Simulation summary

compound  space group  system  theory  volume [Å³/atom]  experiment
rock-salt SrO  Fm-3m, no. 225  +2.4% isotropic strain within the (110) plane  r²SCAN  17.9  unstrained SrO (Fm-3m): volume 17.19 Å³/atom (298 K, diffraction)